First-principles data

[GGA-PBEsol] scandium orthotantalate (P-4m2, #115), external pressure of 4 GPa: volume = 10.2 Å³/atom
[PET-OMAD-S (machine-learned potential)] CdHgSeTe (P3m1, #156), ε = -1.5% along [0001], all other strain components zero: energy relative to the unstrained cell = 1.680 meV/atom, uniaxial stress, positive in tension = -1.138 GPa
[MACE-MPA-0 (machine-learned potential)] Li2TaNbO6 (C2), -1.5% biaxial strain in the (001) plane: energy relative to the unstrained cell = 4.142 meV/atom, mean in-plane stress, positive in tension = -3.607 GPa
[GGA-PBE] TiTaMoAl9 (Fmm2): density = 5.032 g/cm³, mean distance to the nearest neighbour = 2.694 Å, lattice constant a = 5.418 Å, lattice constant b = 8.510 Å, lattice constant c = 16.25 Å, mean distance from the Mo site to its 12 nearest neighbours = 2.810 Å
[WC] platinum(IV) sulfide, 2D slab, lattice parameters set to PtSe2 values: electron affinity = 4.87 eV
[PET-OMat-S (machine-learned potential)] GeSi2O6 (C2, #5): volume = 13.6 Å³/atom
[LDA] ZrVSiN (R3m, #160): lattice constant a = 3.076 Å, lattice constant c = 18.89 Å, density = 5.930 g/cm³, mean distance to the nearest neighbour = 2.196 Å
[GGA-PBE] In4Ga2P5As (Pm, #6): hole mass (harmonic mean over directions) = 0.094 m_e
[GGA-PBE] NiAs-type manganese(II) telluride, in the ferromagnetic phase: volume = 22.8 Å³/atom; vs experiment: MnTe (P63/mmc): volume = 26.62 Å³/atom (diffraction)
[GGA-PBE] A15 Ti3Ir (Pm-3n), -1.6% uniaxial strain along [111]: lowest optical phonon at the zone centre (negative if imaginary) = 110.1 cm⁻¹
[RPBE] CGT, 2D slab, lattice parameters set to CrSiTe3 values: largest spin moment on one atom = 2.810 μB
[GGA-PBEsol] potassium cobalt trifluoride (P4/mmm, #123), external pressure of 6 GPa: volume = 12.3 Å³/atom; vs experiment: KCoF3 (Pm-3m) at ambient pressure: volume = 13.49 Å³/atom (diffraction)
[GGA-PBEsol] beta-quartz silicon dioxide, [1-100] axis strained uniaxially by +1.5%: energy relative to the unstrained cell = 1.165 meV/atom, uniaxial stress, positive in tension = 1.905 GPa
[MACE-MPA-0 (machine-learned potential)] VZnAs (C2): volume = 14.6 Å³/atom
[GGA-PBEsol] SnSi4C5 (P3m1, #156) (remark: without LO-TO splitting): top optical phonon = 916 cm-1
[RPBE] SnGeSi2O8 (Pmmm), +2.25% shear strain between [100] and [001]: hole mass (harmonic mean over directions) = 1.577 m_e